Computed values

Within r2SCAN, ScGa2 (Cmcm, #63) is found to have an electron-phonon resistivity at 300 K of 26.6 μΩ-cm.

Hf2O (P-3m1, #164) was studied in r2SCAN, where its electron-phonon resistivity at 300 K equals 22.2 μΩ-cm.

Rb3Au7 (Cmmm, #65) was studied in r2SCAN, where its electron-phonon resistivity at 300 K equals 35.2 μΩ-cm.

Ti3BeB5 (P-62m, #189) was studied in r2SCAN, where its electron-phonon resistivity at 300 K equals 7.9 μΩ-cm.

LiC6 (R-3m, #166) was studied in r2SCAN, where its electron-phonon resistivity at 300 K equals 3.8 μΩ-cm. As measured, LiC6 (P6/mmm) has a resistivity of 50 μΩ cm (along c, 300 K, stage 1).

RhGa5 (I4/mcm, #140) was studied in r2SCAN, where its electron-phonon resistivity at 300 K equals 66.5 μΩ-cm.

Cs2Cl (P-3m1) was studied in PBEsol, where its electron-phonon resistivity at 300 K equals 17.6 μΩ-cm.

Y6ZrN7 (R-3, #148) was studied in r2SCAN, where its electron-phonon resistivity at 300 K equals 22.3 μΩ-cm.

Within r2SCAN, YZn3 (Pnma) is found to have an electron-phonon resistivity at 300 K of 36.6 μΩ-cm.

Within r2SCAN, Ti3Ag3C2 (R-3m, #166) is found to have an electron-phonon resistivity at 300 K of 16.9 μΩ-cm.

Y2Cu3Al5 (P4mm, #99) was studied in r2SCAN, where its electron-phonon resistivity at 300 K equals 13.9 μΩ-cm.

AcNiGe3 (I4mm, #107) was studied in r2SCAN, where its electron-phonon resistivity at 300 K equals 14.0 μΩ-cm.

TbCuGeH2 (P6_3/mmc, #194) was studied in r2SCAN, where its electron-phonon resistivity at 300 K equals 15.7 μΩ-cm.

Within r2SCAN, Na4Ca2N (P-3m1) is found to have an electron-phonon resistivity at 300 K of 5.4 μΩ-cm.

HoRh3B2 (P6/mmm) was studied in r2SCAN, where its electron-phonon resistivity at 300 K equals 33.9 μΩ-cm.

Within r2SCAN, CsK8Br (P3m1) (remark: relaxed again to a volume 8% larger than its try's) is found to have an electron-phonon resistivity at 300 K of 7.2 μΩ-cm.

Pd2Cu3 (P4/m, #83) was studied in r2SCAN, where its electron-phonon resistivity at 300 K equals 2.6 μΩ-cm.

Mg2HfB6 (Cmmm, #65) was studied in PBEsol, where its electron-phonon resistivity at 300 K equals 9.6 μΩ-cm.

CaZn2Al2Ge2 (P-3m1, #164) was studied in r2SCAN, where its electron-phonon resistivity at 300 K equals 25.4 μΩ-cm.

CaC6 (P6/mmm, #191) was studied in r2SCAN, where its electron-phonon resistivity at 300 K equals 24.4 μΩ-cm. As measured, CaC6 (R-3m) has a resistivity of 46 μΩ cm (in the basal plane, 300 K, dc four-probe).

Within r2SCAN, MgTi5N6 (C2/m, #12) is found to have an electron-phonon resistivity at 300 K of 25.6 μΩ-cm.

YSc2O4 (Cmcm) was studied in r2SCAN, where its electron-phonon resistivity at 300 K equals 55.0 μΩ-cm.

Within r2SCAN, Hf2B2C (P63/mmc) is found to have an electron-phonon resistivity at 300 K of 9.2 μΩ-cm.

Within PBEsol, ε1-Cu3Ge (Pmmn) is found to have an electron-phonon resistivity at 300 K of 7.4 μΩ-cm.